First-principles data

Nb4Ru (R-3m), (10-17) surface | r2SCAN | surface energy σ: 2.74 J/m^2
La4AuSi5O18 (P1) | r2SCAN | formation energy per atom: -2.94 eV/atom
Zr2Be2In (P-3m1) | r2SCAN | net magnetization: 0.00 Bohr magnetons per atom
Zr4AlC3 (P6_3/mmc), Se at infinite dilution | r2SCAN | E_sol(Se_C): -0.67 eV | ΔH_sol(Se on C site) at saturation: 2.19 eV | volume change per Se atom substituting for C: 11.9 Å^3
Na3GdI6 (C2) | r2SCAN+rVV10 | rigidity modulus: 8 GPa | elastic modulus: 20 GPa
α-BaZn2As2(1 1 1) | r2SCAN+rVV10 | surface energy σ: 0.84 J/m^2
Rb2Nb3F9(0 0 1) (C2/m) | r2SCAN | surface energy σ: 0.10 J/m^2
K2Cu2ZrTe4 (Fmm2), (110) surface | r2SCAN+rVV10 | surface energy σ: 0.27 J/m^2
Hf2TiN3(01-12) (P-3m1) | r2SCAN | electron work function: 2.25 eV
Li2V3Si3O10 (C2/c) | r2SCAN+U (remark: the magnetic order is undecided) | maximum local magnetic moment: 2.26 μB | magnetisation μ0M: 0.18 T | energetic preference for ferromagnetism over the lowest-lying alternative ordering: -21 meV per magnetic atom
MgZrO3 (R3c), (11-20) surface | HSE06, as a correction to r2SCAN+rVV10 | IP (HSE06, most stable facet): 8.20 eV | E_vac − EC (HSE06): 1.75 eV
LiInSe2 (Pna21) | an optimally tuned hybrid with spin-orbit coupling | calculated band gap Eg: 3.16 eV [measured: band gap 2.83 eV (300 K, UV-vis-NIR transmission)]
AlSiSe (R-3m) | r2SCAN | formation energy per atom: -0.59 eV/atom
Cu2Te3 (C2/m) | optB86b-vdW | V/N: 23.1 Å^3/atom
In4AlAs3Se3 (Pmm2) | derived from HSE06, and from the study of doping limits (r2SCAN, against HSE06's band edges) | energy difference between the n-type and p-type doping limits: 1.01 eV
La3Ni2Si2N3 (I4/mmm) | PBEsol | formation energy per atom: -1.22 eV/atom
MgPd2Ag (Fm-3m) | r2SCAN | rigidity modulus: 35 GPa | elastic modulus: 97 GPa
Al2CS (I-42d) | r2SCAN | density: 2.67 g cm⁻³ | formation energy with respect to competing phases: -23 meV per atom | cohesive energy Ec: 5.16 eV/atom
RbAg2CuTe2 (C2/m) | HSE06 | calculated Eg (direct): 1.12 eV | bandgap calculated with spin–orbit coupling (SOC): 1.02 eV
Fe2Ga3(11-20) (P-3m1) | r2SCAN | O adsorption energy (r2SCAN): -0.284 eV
Nb5W4 (I4/mmm) | r2SCAN | formation energy per atom: -0.03 eV/atom
hcp zinc metal, no spin | r2SCAN+rVV10 | V/N: 14.0 Å^3/atom [measured: Zn (P63/mmc): volume 15.21 Å³/atom (diffraction)]
Th3CoCd3 (Fd-3m) | r2SCAN | density: 10.19 g cm⁻³ | formation energy with respect to competing phases: -35 meV per atom | cohesive energy Ec: 3.91 eV/atom | electronic DOS g(EF): 0.67 per eV per atom
chromium(III) arsenate (CrAsO4) (I4_1md) | r2SCAN+U | V/N: 9.6 Å^3/atom
LaAl4 (I4/mmm) | r2SCAN+rVV10 | formation energy per atom: -0.38 eV/atom [measured: LaAl4 (β'): formation enthalpy -176 kJ/mol, or -0.365 eV/atom]
Mo2GaB (P6_3/mmc) | r2SCAN | net magnetization: 0.00 Bohr magnetons per atom
Ti2CuIn (P4/mmm), (100) surface | r2SCAN+rVV10 | electron work function: 3.98 eV
Y3Pt2 (R-3) | r2SCAN+rVV10 (remark: the magnetic order is undecided) | net magnetization: 0.05 Bohr magnetons per atom
K2U3Te4O18(1 0 0) (P-1) | the study of adsorption in HSE06+D4 (starting from r2SCAN's structures) | ΔE_ads(CO) at the HSE06-D4 level: -0.26 eV
InMo6Se4S4 (P1) | r2SCAN+rVV10 | formation energy per atom: -0.69 eV/atom
ordered Mg0.9375Hg0.0625Ge0.5Si0.5N2 (P1) | r2SCANh | calculated band gap Eg: 3.52 eV
ZrFe3 (P-4m2) | r2SCAN | density: 7.54 g cm⁻³ | formation energy with respect to competing phases: 4 meV per atom | cohesive energy Ec: 5.07 eV/atom | electronic DOS g(EF): 0.49 per eV per atom